Simulation summary

formula & space group & system & theory & remark & result & measured \\
\hline
Ag2Al & P-62m & - & LDA (VWN) & - & density of states within about 0.2 eV of the Fermi level 0.263 states/eV per atom & - \\
Ti₆Al₃CN₂ & C2/m & at the lattice parameters of Hf₆Al₃CN₂ & HSE06 hybrid DFT & - & density of states within about 0.4 eV of the Fermi level 0.483 states/eV per atom & - \\
SrPdSb & P-6m2 & uniaxially strained by +2% along [1-100] & r2SCAN meta-GGA & - & lattice constant a 4.621 Å; lattice constant c 4.493 Å; density 6.412 g/cm³; mean distance to the nearest neighbour 2.908 Å; shortest distance from Sb to its first shell of neighbours 2.643 Å; longest distance from Sb to its first shell of neighbours 2.658 Å & - \\
Si5Ge3 & Cm & - & GFN1-xTB (tight binding) & - & volume 22.9 Å³/atom & - \\
beta-InSe & P63/mmc & +2% uniaxial strain along [1-100], other dimensions held & DFT-LDA & - & theoretical smallest direct gap 0.146 eV & unstrained InSe (P63/mmc): band gap = 1.34 eV (single crystal, 17 K, optical absorption edge) \\
Hf₂ZrTi₃N₆ & C2/m & uniaxially strained by +0.8% along [100] & r²SCAN+SOC & - & density of states within about 0.4 eV of the Fermi level 0.387 states/eV per atom; energy relative to the unstrained cell 0.825 meV/atom; uniaxial stress, positive in tension 3.126 GPa & - \\
GeH3Cl & Cmc21 & at 1.5 GPa & rVV10 & without LO-TO splitting & top optical phonon 2165 cm-1 & - \\
SrGe₄O₉ & C2 & - & rigid-ion Morse (force field) & - & bulk modulus 110 GPa & - \\
Al₂B₃As₃Sb₂ & Imm2 & - & MACE-MPA-0 (machine-learned potential) & doubtful: it relaxed to a cell whose proportions differ from the given one's by over 8% & energy of formation 0.10 eV/atom & - \\
hexagonal delafossite YCuO₂ & - & - & r2SCAN meta-GGA & - & lowest optical phonon at the zone centre (negative if imaginary) 37.04 cm⁻¹; mean lattice thermal conductivity at 300 K 22.77 W/(m K); lattice thermal conductivity across the c axis at 300 K 19.49 W/(m K); lattice thermal conductivity along the c axis at 300 K 29.35 W/(m K); mean lattice thermal conductivity at 300 K with a single isotope of each element 23.16 W/(m K) & - \\
half-Heusler TiIrSb & - & - & DFT (PBEsol) & - & elastic constant C44 72.50 GPa; Poisson's ratio (Hill average) 0.328; longitudinal speed of sound in a polycrystal 4.984 km/s; transverse speed of sound in a polycrystal 2.520 km/s; elastic Debye temperature 315.4 K & - \\
LiOsF₆ & R-3 & - & HSE06 hybrid DFT & - & volume 14.0 Å³/atom & - \\
ScInN₂ & I4₁/amd & external pressure of 10 GPa & DFT (PBEsol) & without LO-TO splitting & top optical phonon 540 cm-1 & - \\
AuIn₅S₄Se₄ & P-42m & - & r2SCAN meta-GGA & - & energy of formation -0.63 eV/atom & - \\
RbCdInCl6 & P312 & - & SevenNet-l3i5 (machine-learned potential) & - & shear modulus (Hill average) 4.32 GPa; Young's modulus (Hill average) 11.78 GPa; elastic constant C11 32.37 GPa; elastic constant C12 18.06 GPa; elastic constant C13 9.78 GPa; elastic constant C33 12.21 GPa & - \\
NiAs-type PtSn & P63/mmc & +1.5% biaxial strain in the (0001) plane & PET-OMat-S (machine-learned potential) & - & lowest optical phonon at the zone centre (negative if imaginary) 68.61 cm⁻¹ & - \\